{"formula": "GeSiC₂", "sg": "R3m", "case": "at 10 GPa", "xc": "DFT-r2SCAN", "volume [Å³ per atom]": 11.1}
{"formula": "RbLiCl2", "sg": "P4/nmm", "case": "+1.6% uniaxial strain along [001]", "xc": "DFT-r2SCAN", "lowest optical phonon at the zone centre (negative if imaginary) [cm⁻¹]": 40.34, "mean electronic relative permittivity": 2.424, "long-wavelength refractive index (mean over directions)": 1.557, "birefringence (extraordinary less ordinary index)": -0.018}
{"formula": "ZrNbMoCu", "sg": "F-43m", "xc": "DFT-PBEsol", "bulk modulus [GPa]": 174}
{"formula": "Al₆As₅Sb", "sg": "C222", "case": "at 1 GPa", "xc": "PET-OMAD-S+D3(BJ) (machine-learned potential)", "volume [Å³ per atom]": 22.8}
{"formula": "α-cristobalite SiO2", "sg": "P41212", "case": "+0.5% biaxial strain in the (001) plane", "expt.": "unstrained SiO2 (P41212): volume 14.27 Å³/atom (296 K, diffraction)", "xc": "MACE-MPA-0 (machine-learned potential)", "volume [Å³ per atom]": 15.7}
{"formula": "RuBaP", "sg": "P4/nmm", "xc": "DFT-PBEsol", "lowest optical phonon at the zone centre (negative if imaginary) [cm⁻¹]": 62.31, "resistivity from phonons at 300 K (in the basal plane) [μΩ cm]": 46.01, "resistivity from phonons at 300 K (along c) [μΩ cm]": 56.42, "electron-phonon coupling constant λ": 0.268, "electrons' mean free path at 300 K [nm]": 5.993}
{"formula": "Co₂Si₃", "sg": "P3̄m1", "xc": "DFT-HSE06", "volume [Å³ per atom]": 11.4}
{"formula": "Ti4NiPt3Ge4", "sg": "P-43m", "xc": "DFT-PBEsol", "volume [Å³ per atom]": 16.6}
{"formula": "normal spinel SnMg₂O₄", "xc": "DD-r2SCANH", "calculated band gap [eV]": 4.97}
{"formula": "Sn3Zn2SeSTe3", "sg": "Cm", "xc": "PET-MAD-S 1.6 (machine-learned potential)", "bulk modulus [GPa]": 20}
{"formula": "AlAuS₂", "sg": "C2/c", "case": "+0.75% biaxial strain in the (001) plane", "xc": "DFT-PBEsol", "energy relative to the unstrained cell [meV/atom]": 0.804, "mean in-plane stress, positive in tension [GPa]": 0.927}
{"formula": "B₃N₂P", "sg": "I4̄m2", "case": "-1.6% uniaxial strain along [110]", "xc": "GFN1-xTB (tight binding)", "volume [Å³ per atom]": 7.7}